Calculated properties

With r²SCANh, we obtain for CaMg₈Hg₃S₁₂ (P1, no. 1) a theoretical energy gap of 2.97 eV.

Calculations on Mg3HgTe4 (P-43m) with HSE06 yield a theoretical energy gap of 1.99 eV.

With HSE06, we obtain for Nb₃W(PO₄)₆ (R3, no. 146) a theoretical energy gap of 0.22 eV.

Calculations on Pd₆P (P2₁/c, no. 14) with r2SCAN yield a theoretical energy gap of 0.00 eV.

Calculations on CALYO (Cmcm, no. 63) with DD-r²SCANH with spin-orbit coupling yield a theoretical energy gap of 6.17 eV.

Calculations on PdHf₆Mo₁₁O₄₈ (Cm, no. 8) with HSE06 yield a theoretical energy gap of 2.36 eV.

With DD-r²SCANH with spin-orbit coupling, we obtain for silver copper sulfide (Cmcm, no. 63) a theoretical energy gap of 0.95 eV. Experimentally, AgCuS (room-temperature orthorhombic (beta), Cmc21) has a band gap of 1.25 eV (powder, 300 K, diffuse reflectance).

With HSE06, we obtain for ZnPbSbAs (Cc, no. 9) a theoretical energy gap of 0.00 eV.